Calculated properties

Within DFT-LDA, tetragonal La$_{3}$Ni$_{2}$B$_{2}$N$_{3}$ in I4/mmm, No. 139 ((001)-plane biaxial strain: -1.2%) is found to have a mean atomic volume of 13 A^3/atom. In experiments on unstrained La3Ni2B2N3 (I4/mmm), the volume is 14.30 Å³/atom (diffraction). MoRu in P4/mmm was studied in PET-OMat-S (machine-learned potential), where its mean atomic volume equals 15 A^3/atom. Within DFT (PBEsol), trigonal Al$_{3}$As$_{2}$Sb in P3m1, No. 156 (-0.75% uniaxial deformation along [0001]) is found to have a mean atomic volume of 25 A^3/atom. Within PET-MAD-S 1.6 (machine-learned potential), rhombohedral HfNb$_{3}$N$_{4}$ in R$\bar{3}$m, No. 166 is found to have a mean atomic volume of 11 A^3/atom. Within r2SCAN meta-GGA, orthorhombic TaNbO$_{5}$ in Pmn2$_{1}$, No. 31 (-3% uniaxial deformation along [001]) is found to have a mean atomic volume of 14 A^3/atom. orthorhombic ordered Hf$_{0.25}$Ti$_{0.75}$O$_{2}$ in Cmmm, No. 65 (+1.5% uniaxial deformation along [010]) was studied in GFN1-xTB (tight binding), where its mean atomic volume equals 10 A^3/atom. HfZrGe2O8 in I-4m2 was studied in MACE-MPA-0 (machine-learned potential), where its mean atomic volume equals 12 A^3/atom. Ge7Sn in Pmn21 was studied in DFT-LDA, where its mean atomic volume equals 23 A^3/atom. CdS in P63mc (at 3 GPa) was studied in DFT (PBE), where its mean atomic volume equals 25 A^3/atom. Measurements on CdS (F-43m) at ambient pressure find a volume of 24.81 Å³/atom (diffraction). Within PBE+D3(BJ), trigonal Ga$_{2}$InB$_{3}$N$_{6}$ in P3m1, No. 156 is found to have a mean atomic volume of 11 A^3/atom. tetragonal CaIn$_{2}$Si$_{2}$ in P4mm, No. 99 ((001)-plane biaxial strain: +1%) was studied in MACE-MPA-0 (machine-learned potential), where its mean atomic volume equals 29 A^3/atom. Within PBEsol+D3(BJ), orthorhombic In$_{2}$AlPAs$_{2}$ in Imm2, No. 44 is found to have a mean atomic volume of 25 A^3/atom. YLuSi2O7 in C2 was studied in MACE-MPA-0+D3(BJ) (machine-learned potential), where its mean atomic volume equals 13 A^3/atom. Within WC, cubic CaCo$_{2}$Se$_{4}$ in Fd$\bar{3}$m, No. 227 is found to have a mean atomic volume of 21 A^3/atom. tetragonal GeBiSbSe$_{4}$ in I$\bar{4}$m2, No. 119 was studied in DFT (PBEsol), where its mean atomic volume equals 26 A^3/atom. Within DFT-LDA, Pb2MgMoO6 in I4/m (-1% biaxial strain in the (001) plane) is found to have a mean atomic volume of 12 A^3/atom. Within DFT (PBE), tetragonal Sr$_{2}$TiHfO$_{6}$ in I4/m, No. 87 is found to have a mean atomic volume of 13 A^3/atom. B20 CoGe in P213 (at 6 GPa) was studied in DFT-LDA, where its mean atomic volume equals 11 A^3/atom. Within DFT-LDA, trigonal BSc$_{2}$N$_{3}$ in P3m1, No. 156 is found to have a mean atomic volume of 11 A^3/atom. Within r2SCAN meta-GGA, famatinite (Cu$_{3}$SbS$_{4}$) is found to have a mean atomic volume of 19 A^3/atom. Experiment gives it a volume of 19.55 Å³/atom (diffraction). trigonal ZrSi$_{3}$C$_{2}$Ge$_{2}$ in P3m1, No. 156 was studied in MACE-MPA-0 (machine-learned potential) (remark: doubtful: it relaxed to a cell whose proportions differ from the given one's by over 8%), where its mean atomic volume equals 15 A^3/atom. monoclinic In$_{4}$YAl$_{3}$N$_{8}$ in Cm, No. 8 was studied in DFT (PBE), where its mean atomic volume equals 14 A^3/atom. Within PET-OMat-S (machine-learned potential), orthorhombic Ta$_{2}$NbGe$_{6}$ in C222, No. 21 ((010)-plane biaxial strain: +1%) is found to have a mean atomic volume of 17 A^3/atom. monoclinic Mg$_{3}$N$_{2}$O$_{8}$ in P2$_{1}$/c, No. 14 (-2% uniaxial deformation along [001]) was studied in DFT (PBE), where its mean atomic volume equals 11 A^3/atom. Within DFT (PBEsol), tetragonal Zr$_{2}$HfS$_{6}$ in I4/mmm, No. 139 (under 6 GPa pressure) is found to have a mean atomic volume of 19 A^3/atom. Within DFT (PBE), hexagonal Cd$_{2}$Ag$_{3}$In$_{3}$ in P$\bar{6}$m2, No. 187 is found to have a mean atomic volume of 22 A^3/atom. Within CHGNet 0.3.0 (machine-learned potential), orthorhombic BaSrCrO$_{3}$ in Imm2, No. 44 (remark: not the ground state; doubtful: it relaxed to a cell whose proportions differ from the given one's by over 8%) is found to have a mean atomic volume of 17 A^3/atom. hexagonal La$_{2}$SSe$_{2}$ in P$\bar{6}$m2, No. 187 ((10$\bar{1}$0)-plane biaxial strain: -1.2%) was studied in r2SCAN meta-GGA, where its mean atomic volume equals 35 A^3/atom. Within r2SCAN meta-GGA, orthorhombic Pb$_{2}$BiTaO$_{6}$ in Amm2, No. 38 is found to have a mean atomic volume of 17 A^3/atom. chalcopyrite CuGaSe2 in I-42d was studied in SevenNet-0 (machine-learned potential), where its mean atomic volume equals 23 A^3/atom. As measured, it has a volume of 21.76 Å³/atom (293 K, diffraction). Within rev-vdW-DF2, trigonal WNbSe$_{3}$Te in P3m1, No. 156 is found to have a mean atomic volume of 22 A^3/atom. orthorhombic GeBi$_{2}$S$_{2}$Te$_{2}$ in Imm2, No. 44 (under 3 GPa pressure) was studied in PET-OMAD-S (machine-learned potential), where its mean atomic volume equals 27 A^3/atom.